HSE06+D3 run on Al2Mg2S3Te2 (P-3m1, no. 164) finished: mean atomic volume = 24 Å3/atom
PET-OMat-S (machine-learned potential) run on As2CdCs2Zn (P-4m2, no. 115) finished: mean atomic volume = 32 Å3/atom
r²SCAN run on Au5In (P2/m) finished: mean atomic volume = 18 Å3/atom
PET-MAD-S 1.6 (machine-learned potential) run on Nb2Si6Ta (P1, no. 1) finished: mean atomic volume = 14 Å3/atom
PET-OMAD-S (machine-learned potential) run on NiS6Ti3 (R-3, no. 148) finished: mean atomic volume = 16 Å3/atom [experiment: volume 16.95 Å³/atom (diffraction)]
MACE-MPA-0 (machine-learned potential) run on Ni6IrCo (P4/mmm) finished: mean atomic volume = 11 Å3/atom
GGA-PBEsol run on HfTa3V4 (Cmmm, no. 65) finished: mean atomic volume = 16 Å3/atom
MS2 run on Mn2V (Fd-3m, no. 227) finished: mean atomic volume = 11 Å3/atom
PET-MAD-S 1.6 (machine-learned potential) run on Ba2HfSe4 (I4/mmm, no. 139) finished: mean atomic volume = 31 Å3/atom
PET-OMAD-S (machine-learned potential) run on GeInP (P3m1, no. 156) finished: mean atomic volume = 21 Å3/atom
MACE-MPA-0 (machine-learned potential) run on NbSe5Ta (Pm, no. 6) finished: mean atomic volume = 28 Å3/atom
HSE06+D3 run on Bi2Se9Si3 (P63/m, no. 176) finished: mean atomic volume = 31 Å3/atom